DFT results

Gold on the zinc site in Mg<sub>2</sub>HgZnS<sub>4</sub> (space group I-42m) (site fraction 1/5) was studied in HSE06, where its computed widest band gap in the vicinity of the Fermi level equals 1.541 eV, its net spin magnetization integrated over the cell equals 1 Bohr magnetons and its largest atomic spin magnetic moment equals 0.298 Bohr magnetons.
Si substituting for P (next to 3 Ga and 1 In) in InGa2P3 (space group P2) (1 in 12) was studied in HSE06, where its computed widest band gap in the vicinity of the Fermi level equals 1.469 eV and its computed HOMO-LUMO energy gap ΔE<sub>HL</sub> equals 0.000 eV.
Within PBEsol, selenium on the bromine site in H<sub>4</sub>CoO<sub>2</sub>Br<sub>2</sub> (space group C2/m) (site fraction 1/6) is found to have a computed widest band gap in the vicinity of the Fermi level of 0.384 eV and a computed HOMO-LUMO energy gap ΔE<sub>HL</sub> of 0.045 eV.
Chromium on the bismuth site in Ba<sub>2</sub>BiTaO<sub>6</sub> (space group R-3) (site fraction 1/4) was studied in PBEsol, where its computed widest band gap in the vicinity of the Fermi level equals 0.983 eV and its computed HOMO-LUMO energy gap ΔE<sub>HL</sub> equals 0.983 eV. When Ba2BiTaO6 (R-3) is measured, the band gap is 3.2 eV (film, 40 nm, optical absorption).